First-principles data

According to DFT-r2SCAN, trigonal Ta₈Sn₃N₄ in P3̄ has a magnetic moment of 0.00 Bohr magnetons per atom.
At the DFT-r2SCAN level, KC2HO2N10·H2O in P21/c shows a G-modulus of 8 GPa and an E-modulus of 21 GPa.
According to DFT-HSE06, L21 MgNi₂Sn has a mean atomic volume of 14.2 Å3/atom. In the lab, MgNi2Sn (Fm-3m) shows a volume of 14.17 Å³/atom (diffraction).
At the r2SCAN+rVV10 level, rhombohedral KCu₄Sn₂ in R3̄m shows a magnetic moment of 0.00 Bohr magnetons per atom.
At the DFT-HSE06 level, orthorhombic perovskite KHgF₃ shows a calculated band gap of 2.83 eV.
At the DFT-r2SCAN level, orthorhombic Mo₂C in Pbcn shows a G-modulus of 156 GPa and an E-modulus of 401 GPa. In experiments on it, the shear modulus is 139 GPa (ultrasonic pulse-echo) and the Young's modulus is 351 GPa (ultrasonic pulse-echo).
According to DFT-PBEsol, tetragonal HfGeTe in P4/nmm has a formation enthalpy of -0.74 eV/atom.
At the HSE06, as a correction to r2SCAN+U+rVV10 level, the (010) face of wolframite-type NiMoO₄ in P2/c (remark: about 1.0 eV more on a face of like energy) shows a HSE06 ionisation potential (IP) of 7.35 eV and a depth of the HSE06 conduction band edge below the vacuum level at the most stable surface of 4.11 eV.
At the r2SCAN+rVV10 level, the (100) face of tetragonal GeSi₃C₄ in I4̄2m shows a γ_surf of 3.10 J m-2.
According to DFT-HSE06, β-Sr2SiO4 in P21/c has a calculated smallest valence-to-conduction band separation at the same k-point of 6.47 eV.
According to DFT-HSE06, hexagonal ZrSe₂ in P6₃/mmc has a calculated band gap of 0.62 eV. Measurements on ZrSe2 (phase not stated) find a band gap of 1.2 eV (single crystal, 298 K, indirect, E perpendicular to c, optical transmission).
According to DFT-HSE06, hexagonal Pd₂Ta₅Mo₂N₆ in P6₃/mmc has a calculated band gap of 0.00 eV.